DFT results

| Compound | Symmetry | Case | Theory | Remark | Result | lab value |
|---|---|---|---|---|---|---|
| Al$_3$As$_3$N$_8$ | Pm, No. 6 | - | SevenNet-l3i5 (machine-learned potential) | without LO-TO splitting | maximum zone-center phonon frequency (no LO-TO splitting) 940 cm-1 | - |
| TiPt$_2$Se$_6$ | P-3m1, No. 164 | - | GFN1-xTB (tight binding) | - | average volume per atom 18.7 Å³ per atom | - |
| ordered Sn$_{0.5}$Ge$_{0.5}$O | P4/nmm, No. 129 | +1.5% biaxial strain parallel to (001) | r2SCAN+rVV10 | - | lattice parameter a 3.737 angstrom; c-axis lattice parameter 8.997 angstrom; mass per unit volume 5.904 g cm⁻³; mean nearest-neighbour distance 2.154 angstrom; shortest Sn–neighbor distance in the first coordination shell 2.208 angstrom; first-shell Sn bond distance (max.) 2.208 angstrom | - |
| buetschliite (K$_2$CaC$_2$O$_6$) | - | -1% biaxial strain parallel to (10-10) | LDA | - | calculated bandgap energy 4.29 eV | - |
| lanthanum fluoride | P-3m1, No. 164 | at a pressure of 12 GPa | HSE06@PBE | doubtful | calculated lowest direct band-gap energy E$_{dir}$ 9.239 eV | LaF3 (P-3c1) at ambient pressure: optical gap = 10.1 eV (295 K, synchrotron VUV absorption edge) |
| In$_2$Ga$_3$AlAs$_6$ | Cm, No. 8 | +2% uniaxial deformation along [100] | PBEsol | - | first-shell As bond distance (max.) 2.648 angstrom; avg. transverse strain ε$_T$ -0.433 % | - |
| BaPbTi$_2$O$_6$ | Pmm2, No. 25 | (001) plane strained biaxially by +3%, remaining dimensions unchanged | PBE | doubtful | electron band mass 0.77 m_0 | - |
| In$_2$AlP$_2$As | P3m1, No. 156 | - | HSE06 | - | calculated bandgap energy 1.37 eV | - |
| Pb$_2$CdSn$_3$Te$_6$ | P4/mmm, No. 123 | -1% uniaxial deformation along [110] | PBE | - | average volume per atom 33.1 Å³ per atom | - |
| zinc sulfide | P6$_2$22, No. 180 | - | HSE06@PBE | - | calculated bandgap energy 2.63 eV | ZnS (F-43m): band gap = 3.7 eV (295 K, optical transmission) |
| cadmium telluride | - | +4.5% [110]/[001] shear strain | LDA | - | minimum optical phonon frequency ω$_{min}$ at the Γ point (imaginary modes negative) 149.8 cm-1 | - |
| Sr2TiSnO6 | P4/mmm | - | PBEsol | - | average volume per atom 12.6 Å³ per atom | - |
| Sn$_2$Sb$_2$O$_5$ | P-3m1, No. 164 | - | rVV10 | - | calculated bandgap energy 0.00 eV | - |
| Mg$_3$H$_4$O$_5$ | P-3m1, No. 164 | - | rev-vdW-DF2 | - | bulk modulus K 59 GPa | - |
| GaBC | P-6m2, No. 187 | - | LDA | doubtful: it relaxed to a cell whose proportions differ from the given one's by over 8% | calculated bandgap energy 0.00 eV | - |
| CuGa$_5$Te$_8$ | P-42m, No. 111 | - | PBEsol | - | formation energy from the elements -0.27 eV/atom | - |
| rutile-type manganese(II) fluoride | - | - | PET-OMat-S (machine-learned potential) | - | G$_{Hill}$ 29.13 GPa; polycrystalline Young's modulus (Hill) 78.08 GPa; Poisson's ratio (Hill) 0.340; polycrystalline longitudinal sound velocity 5.681 km s⁻¹; isotropic aggregate V$_S$ 2.796 km s⁻¹; Debye temperature Θ$_D$ from the average sound velocity 389.6 K | shear modulus = 30.84 GPa (rutile, 298 K, Hill average from single-crystal elastic constants, resonance), Poisson's ratio = 0.341 (rutile, 300 K, Hill average of single-crystal constants, pulse ultrasonic), longitudinal speed of sound = 5.742 km/s (rutile, 293 K, Hill average of single-crystal constants, pulse ultrasonic), transverse speed of sound = 2.764 km/s (rutile, 293 K, Hill average of single-crystal constants, pulse ultrasonic), Debye temperature = 367 K (rutile type, derived from elastic constants) |
| D022 zirconium trialuminide | I4/mmm, No. 139 | with the lattice vectors of ZrGa$_3$ | SCAN | - | calculated bandgap energy 0.00 eV | unstrained ZrAl3 (tetragonal, I4/mmm): band gap = 0 eV (a metal, no gap) |
| Li$_6$NbAsO$_8$ | P2, No. 3 | +2% uniaxial deformation along [010] | PBE0@PBE | - | calculated bandgap energy 5.87 eV | - |
| Al$_2$NAs | P3m1, No. 156 | - | PBEsol | - | mass per unit volume 3.726 g cm⁻³; mean nearest-neighbour distance 2.050 angstrom; lattice parameter a 3.517 angstrom; c-axis lattice parameter 5.945 angstrom; d$_{avg}$ (Al site to first-shell neighbours) 2.032 angstrom | - |
| PbIrPAs | P3m1, No. 156 | -2% biaxial strain parallel to (0001) | r²SCAN | - | lattice strain Δd/d$_0$ of the (0001) planes 0.688 % | - |
| pilsenite (Bi$_4$Te$_3$) | - | +3% biaxial strain parallel to (0001) | GFN1-xTB (tight binding) | - | strain-induced change in total energy 9.173 meV per atom; average in-plane stress (σ$_{xx}$ + σ$_{yy}$)/2 (tensile > 0) 1.572 GPa | - |
| NbMoN2 | P-3m1 | +1% biaxial strain in the (0001) plane | AM05 | - | average volume per atom 10.3 Å³ per atom | - |
| La$_2$CoTiO$_6$ | Fm-3m, No. 225 | - | HSE06 | not the ground state | magnetization M 0.30 μB per atom | - |
| hafnium germanate | P-4m2, No. 115 | - | revTPSS | - | electron band mass 0.25 m_0 | - |
| FeI2O6 | P21 | - | PBE+U | - | formation energy from the elements -1.04 eV/atom | - |
| LuSiGeTaO$_8$ | I-4m2, No. 119 | - | LDA | - | average volume per atom 11.0 Å³ per atom | - |
| Pb$_2$InN | Cmcm, No. 63 | - | PET-MAD-S 1.6 (machine-learned potential) | - | minimum optical phonon frequency ω$_{min}$ at the Γ point (imaginary modes negative) -163.4 cm-1 | - |
| alpha-LiMgP | - | - | PBEsol | - | average volume per atom 17.7 Å³ per atom | - |
| Be | P63/mmc | -1.6% biaxial strain in the (0001) plane | PET-MAD-S 1.6 (machine-learned potential) | - | minimum optical phonon frequency ω$_{min}$ at the Γ point (imaginary modes negative) 468.4 cm-1 | - |
| Ru$_2$C$_3$ | P6$_3$/mmc, No. 194 | - | PBEsol | - | mass per unit volume 8.698 g cm⁻³; mean nearest-neighbour distance 1.865 angstrom; lattice parameter a 2.649 angstrom; c-axis lattice parameter 14.97 angstrom; d$_{avg}$ (C site to first-shell neighbours) 1.813 angstrom | - |
| WPtSe$_2$Te$_2$ | P3m1, No. 156 | - | PBE+D3(BJ) | - | electronic DOS in a window of about ±0.2 eV centered on the Fermi energy 0.464 states/eV per atom | - |